DFT results

According to r2SCAN, K2SrBe2F8 [R-3m] has a volume of 13.1 Å³/atom.
At the PBEsol level, rhombohedral CoAg$_4$Al$_3$ [R3m] (ferromagnetic) shows a volume of 15.2 Å³/atom.
According to SevenNet-0 (machine-learned potential), Pd3Sn4 [C2/m] has a volume of 21.3 Å³/atom.
Experimentally, unstrained TaO2 (I41/a) has a volume of 11.31 Å³/atom (diffraction). At the PBEsol level, rutile-type TaO$_2$ ((110) plane strained biaxially by -1.2%) shows a volume of 11.5 Å³/atom.
According to r2SCAN, tetragonal Ru$_4$CuAl$_5$ [P4/mmm] (-3% strain applied along the [100] axis) has a volume of 13.1 Å³/atom.
According to PBEsol, rhombohedral LiScZr$_2$O$_6$ [R3] has a volume of 11.8 Å³/atom.
According to rev-vdW-DF2, trigonal Ca$_2$MnI$_6$ [P$\bar{3}$1m] (under 1 GPa) has a volume of 35.7 Å³/atom.
At the PBEsol level, rhombohedral Zr$_2$OsCo [R$\bar{3}$m] ((110) plane strained biaxially by -1.5%) (remark: not the ground state) shows a volume of 16.2 Å³/atom.